Calculated properties

| Formula | Space group | System | experiment | Theory | Remark | Cell volume per atom [Å^3/atom] |
|---|---|---|---|---|---|---|
| Na4ZrCO6 | C2 | - | - | LDA | - | 13.4 |
| rhombohedral Hf₂Zr₃N₅ | R3̄m | -0.5% uniaxial strain along [010] | - | r2SCAN | - | 11.8 |
| monoclinic ScFe₇O₁₂ | Cm | - | - | PBE+U | - | 10.7 |
| monoclinic InGaO₃ | Cm | -3% biaxial strain in the (100) plane | unstrained InGaO3 (P63/mmc): volume = 11.42 Å³/atom (diffraction) | PBE | - | 12.4 |
| trigonal ZnSiN₂ | P3m1 | - | - | PBE+D3 | - | 10.6 |
| KF | Fm-3m | +1.5% uniaxial strain along [111] | unstrained KF (Fm-3m): volume = 19.11 Å³/atom (diffraction) | LDA | - | 17.2 |
| tetragonal MgSn₅O₆ | P4mm | - | - | rev-vdW-DF2 | doubtful | 17.9 |
| monoclinic SnSi₅C₆ | Cm | - | - | GFN1-xTB (tight binding) | - | 11.5 |
| tetragonal TiZr₃O₈ | I4/mmm | - | - | r2SCAN | - | 10.6 |
| hexagonal BN | P6̄m2 | - | BN (F-43m): volume = 5.91 Å³/atom (diffraction) | GFN1-xTB (tight binding) | - | 9.3 |
| hexagonal Mo₃CrN₄ | P6̄m2 | +1.6% biaxial strain in the (0001) plane | - | PBEsol | - | 9.5 |
| tetragonal KLaZr₂O₆ | I4̄2m | -1.2% biaxial strain in the (001) plane | - | r2SCAN | - | 13.7 |
| monoclinic In₄Ga₂As₃Sb₃ | C2 | - | - | MACE-MPA-0 (machine-learned potential) | - | 30.6 |
| Ba2NbZrO6 | P4/mmm | - | - | PBEsol | - | 14.2 |
| tetragonal Ba₂TiZrO₆ | P4/mmm | - | - | r2SCAN | - | 13.8 |
| B2 CoSi | - | +2.4% biaxial strain in the (111) plane | - | PET-OMat-S (machine-learned potential) | - | 11.1 |